{"compound": "Al4 Co1 Pr1", "space_group": "Pmma", "method": "DFT (PBE)", "unit-cell edge length a [Å]": 7.702, "cell parameter along the b axis [Å]": 4.039, "unit-cell edge length c [Å]": 6.923}
{"compound": "Ag3 Cs1 O2", "space_group": "P-3m1", "system": "+1.6% equibiaxial strain in (0001)", "method": "PET-OMat-S (machine-learned potential)", "atomic volume [Å³ per atom]": 28}
{"compound": "Nb1 S1 Se1", "system": "sheet", "method": "DFT (PBE)", "lowest optical phonon frequency at Γ (imaginary shown as negative) [cm^-1]": 152.1}
{"compound": "ordered Sn0.125Ge0.125Si0.75", "space_group": "R3m", "system": "+2.4% equibiaxial strain in (0001)", "method": "GFN1-xTB (tight binding)", "lowest optical phonon frequency at Γ (imaginary shown as negative) [cm^-1]": 68.96}
{"compound": "MgZn3O4", "space_group": "Pm", "method": "PBEsol+D3(BJ)", "remark": "doubtful: it includes the strain energy of another functional's geometry", "ΔE relative to the Cc configuration [meV per atom]": 0.022}
{"compound": "Ag1 Cu2 Ni3 Sn2", "space_group": "Pmm2", "method": "PET-OMat-S (machine-learned potential)", "bulk modulus [GPa]": 125}
{"compound": "cubic PbMoO3", "system": "P = 6 GPa", "method": "DFT (PBEsol)", "unit-cell edge length a [Å]": 3.939, "ρ [g/cm^3]": 9.542, "nearest-neighbor distance averaged over all atoms [Å]": 2.133, "minimum distance from O to its nearest neighbors [Å]": 1.969, "maximum first-shell bond length around oxygen [Å]": 1.969, "volume change [%]": -2.683, "lab value": "PbMoO3 (Pm-3m) at ambient pressure: a = 3.999 Å (neutron powder diffraction at room temperature)"}
{"compound": "ordered ZrSi0.5Ge0.5", "space_group": "Pmmm", "method": "TPSS", "D(E) averaged from about 0.2 eV below to about 0.2 eV above E_F [states/eV per atom]": 0.412, "average electron speed at the Fermi level [10⁵ m/s]": 4.219}
{"compound": "Al1 In1 N6 Y4", "space_group": "P3m1", "method": "DFT (PBEsol)", "atomic volume [Å³ per atom]": 16}
{"compound": "Ta2WCrN2", "space_group": "P4mm", "method": "DFT (PBE)", "enthalpy of formation [eV per atom]": -0.7}
{"compound": "TiSSe", "system": "sheet, on the lattice of ZrSSe", "method": "DFT (r2SCAN)", "CBM depth below vacuum [eV]": 5.6}
{"compound": "C14 TiMn2", "system": "[1-100] axis strained uniaxially by -3%", "method": "DFT (PBEsol)", "theoretical bandgap [eV]": 0.0}
{"compound": "Cu1 Ni1", "space_group": "I41/amd", "system": "+2.25% equibiaxial strain in (001)", "method": "DFT (r2SCAN)", "theoretical bandgap [eV]": 0.0}
{"compound": "C3 Mo2 W1", "space_group": "P-6m2", "system": "+2% uniaxial deformation along [1-100], cell otherwise fixed", "method": "DFT (r2SCAN)", "D(E) averaged from about 0.2 eV below to about 0.2 eV above E_F [states/eV per atom]": 0.190, "strain energy [meV per atom]": 8.528, "uniaxial stress σ (positive in tension) [GPa]": 12.93}
{"compound": "N3 Ta1 Ti1 W1", "space_group": "P-6", "system": "in the unit cell of TaWMoN3", "method": "DFT (PBEsol)", "remark": "doubtful", "D(E) averaged from about 0.2 eV below to about 0.2 eV above E_F [states/eV per atom]": 0.136}
{"compound": "omega-Ta", "method": "PBE+SOC", "theoretical bandgap [eV]": 0.0, "lab value": "Ta (Im-3m): band gap = 0 eV (a metal, no gap)"}
{"compound": "La2NiZnS6", "space_group": "R-3", "system": "+2% biaxial strain in the (0001) plane", "method": "SevenNet-0 (machine-learned potential)", "atomic volume [Å³ per atom]": 20}
{"compound": "Bi1 K1 O6 Zr2", "space_group": "Pmm2", "system": "[010] axis strained uniaxially by +3.6%", "method": "DFT (PBE)", "remark": "doubtful", "conduction-band effective mass [m₀]": 1.28}
{"compound": "Ga5AlN6", "space_group": "P3m1", "system": "on the lattice of In5AlN6", "method": "HSE06@PBE", "theoretical bandgap [eV]": 1.3}
{"compound": "Hf3VS8", "space_group": "P2/m", "system": "-2% uniaxial strain along [010]", "method": "DFT (PBE)", "magnetization M [μB per atom]": 0.1}
{"compound": "S1 Se1 Sn1", "system": "sheet, in-plane ε_xx = ε_yy = -0.8%", "method": "DFT (PBEsol)", "remark": "doubtful", "IP [eV]": 6.2}
{"compound": "Ag2InAlO4", "space_group": "P1", "method": "SevenNet-l3i5 (machine-learned potential)", "enthalpy of formation [eV per atom]": -1.5}
{"compound": "Re2 Se1 Te7 W2", "space_group": "Pm", "method": "rev-vdW-DF2", "ρ [g/cm^3]": 9.387, "nearest-neighbor distance averaged over all atoms [Å]": 2.675, "unit-cell edge length a [Å]": 6.268, "cell parameter along the b axis [Å]": 3.437, "unit-cell edge length c [Å]": 14.09, "conventional unit cell angle β [°]": 93.95}
{"compound": "Al3GaPAs3", "space_group": "Pmm2", "method": "DFT-LDA", "atomic volume [Å³ per atom]": 22}
{"compound": "ordered Sn0.5Si0.5C", "space_group": "P3m1", "system": "+1.2% equibiaxial strain in (0001)", "method": "DFT (PBE)", "atomic volume [Å³ per atom]": 14}
{"compound": "Co3 Fe13", "space_group": "P4/mmm", "method": "AM05", "magnetization M [μB per atom]": 2.2}
{"compound": "C2 Ta1 W1", "space_group": "R-3m", "method": "PET-OMAD-S (machine-learned potential)", "enthalpy of formation [eV per atom]": -0.3}
{"compound": "anatase-type ZrO2", "space_group": "I41/amd", "method": "DFT (PBE)", "conduction-band effective mass [m₀]": 0.62}
{"compound": "half-Heusler LuNiBi", "space_group": "F-43m", "system": "-1.5% biaxial strain in the (001) plane", "method": "DFT (PBEsol)", "remark": "doubtful: the gap is so narrow that the bands may be crossed or inverted", "theoretical minimum vertical band gap [eV]": 0.513}
{"compound": "monoclinic LiBO2", "system": "-1.5% equibiaxial strain in (001)", "method": "DFT (r2SCAN)", "theoretical bandgap [eV]": 6.1, "lab value": "unstrained LiBO2 (P21/c): optical gap = 7.56 eV (vacuum-UV transmission cutoff)"}
{"compound": "WTaCo6", "space_group": "P-6m2", "method": "DFT (PBE)", "D(E) averaged from about 0.2 eV below to about 0.2 eV above E_F [states/eV per atom]": 0.878, "spin polarization around the Fermi energy [%]": 13.56, "maximum site-projected spin moment [μB]": 0.348}
{"compound": "In1 Ni1 Sb1 Zn1", "space_group": "P3m1", "method": "DFT (PBE)", "enthalpy of formation [eV per atom]": -0.1}